formula	symmetry	system	functional	result	observed
crystal of CuI grown at anion share 0.69 and a temperature of 200 °C, with sodium doping of 10^16 per cm³	-	-	VASP (PBEsol with hybrid band edges)	log10 p (cm^-3) 18.53; acceptor depth 0.150 eV; compensating charge density (log10 of the value in cm⁻³) 16.51; chemical potential excess over saturation 0.0299 eV	-
NV⁻ defect with cap-site Si and side-site Si in diamond strained by (−1.4%, +0.4%, +1%)	-	-	our DFT code (PBE, 216 sites)	D 2372 MHz; rhombic ZFS parameter 58.0 MHz; A_iso(¹³C, C1) 138 MHz	-
titanyl chloride	No. 44	-	DD-r2SCANH	computed VBM–CBM gap 4.17 eV	-
GaCsS₂-mC16	-	-	r2SCAN+rVV10	total magnetic moment per atom 0.00 μB per atom	-
BiTlCl₆	No. 12	-	a fit to the RPA's screening (on r2SCAN's bands)	inverse screening length 1.18 Å⁻¹	-
barium hydroxide	No. 8	-	r2SCAN+rVV10	total magnetic moment per atom 0.00 μB per atom	-
Cd₄GeSe₆	No. 9	H interstitial defect (Hᵢ)	the study of a defect (r2SCAN+rVV10, against HSE06's band edges)	ΔE_f of the defect at midgap under optimal growth conditions for its formation 0.92 eV; formation energy of interstitial H⁺ with the Fermi level at the valence band maximum 0.09 eV	-
PdBaH(102̄) surface	No. 14	-	r2SCAN meta-GGA	surface energy 0.48 J/m^2	-
LuHSe(112̄2) surface	No. 187	-	r2SCAN+rVV10	surface energy 1.32 J/m^2	-
zeolitic SiO₂ (IZA code LAU) under 4 bar at 393 K	-	-	PBE-D3(BJ)	E − E_quartz 11.5 kJ/mol per T	-
Ti₃HfNd₄O₁₄(112̄0) surface	No. 166	-	r2SCAN meta-GGA	surface energy 1.25 J/m^2	-
Al₂Pt₄Ni₂H	No. 6	-	r2SCAN meta-GGA	highest magnetic moment on any atom 0.65 μB; magnetization 0.00 T; absolute value of the spin polarization at E_F 0.0 %; energy of the lowest non-ferromagnetic order relative to the ferromagnetic state -4.8 meV per magnetic atom	-
InHg₂LiTe₄	No. 121	-	mBJ	computed minimum direct gap minus fundamental gap with the modified Becke–Johnson potential 0.00 eV	-
scheelite-type ZnCaF₄	-	-	GGA-PBEsol	computed direct band gap 5.24 eV	-
Li₅O₂Cl	No. 44	-	r2SCAN meta-GGA	total magnetic moment per atom 0.00 μB per atom	-
Ni2MnIn	Fm-3m	-	r2SCAN meta-GGA	highest magnetic moment on any atom 3.85 μB; magnetization 1.03 T; absolute value of the spin polarization at E_F 58 %; energy of the lowest non-ferromagnetic order relative to the ferromagnetic state 31 meV per magnetic atom	ordered moment 3.7 μB (for Mn, 15 K, XMCD), net moment 1.1 μB/atom
palladium deposited at 0.02 monolayers per second on the (100) face of palladium at 450 K	-	-	VASP (PBE)	terrace diffusion barrier E_d 0.737 eV; log₁₀ of the surface density of islands in 1/cm² 12.18; proportion of seed left uncovered after 1 monolayers 25.9 %; share of atoms swapped into the seed layer 0.0 %	-
Sn₃SrS₄	No. 8	H interstitial defect (Hᵢ)	the study of a defect (r2SCAN, against HSE06's band edges)	ΔE_f of the defect at midgap under optimal growth conditions for its formation 1.37 eV	-
Heusler MnCo₂Ge	-	-	r2SCAN meta-GGA	V/N 11.5 Å³/atom	-
AlScSrBaPo₅	No. 62	-	r2SCAN+rVV10	total magnetic moment per atom 0.00 μB per atom	-
L12 uranium trialuminide	-	-	r2SCAN meta-GGA	formation enthalpy -0.28 eV/atom	formation enthalpy -105.5 kJ/mol, or -0.2734 eV/atom (cubic, 298 K)
InPt₂Y₂Lu₃	No. 63	-	r2SCAN meta-GGA	total magnetic moment per atom 0.00 μB per atom	-
Sn₃CuNb₅	No. 193	-	r2SCAN meta-GGA	total magnetic moment per atom 0.00 μB per atom	-
IrGdSb	No. 62	-	r2SCAN meta-GGA	V/N 21.6 Å³/atom	-
HgSrO₂	No. 166	-	DD-r2SCANH with spin-orbit coupling	bandgap difference (lowest direct − fundamental, DD-r2SCANH) 0.21 eV	-
orthorhombic potassium thioantimonate	-	-	HSE06 hybrid DFT	computed VBM–CBM gap 3.40 eV	-
Ga₄As₂Se₃	No. 44	-	r2SCAN+rVV10	formation enthalpy -0.57 eV/atom	-
crystal of SnSe grown at anion share 1 and a temperature of 700 °C, with sodium doping of 10^19.5 per cm³	-	-	VASP (PBEsol with hybrid band edges)	log10 p (cm^-3) 19.84; acceptor depth 0.00163 eV; chemical potential excess over saturation -0.347 eV	-
Cu₄LaBa(0001) surface	No. 191	-	r2SCAN meta-GGA	work function φ 2.04 eV	-
Ir3Si	I4/mcm	(101) surface	r2SCAN meta-GGA	work function φ 5.09 eV	-
Al2TeS2	Cmc21	-	r2SCAN+rVV10	total magnetic moment per atom 0.00 μB per atom	-
BiAuY(111) surface	No. 216	-	r2SCAN+rVV10	surface energy 0.63 J/m^2	-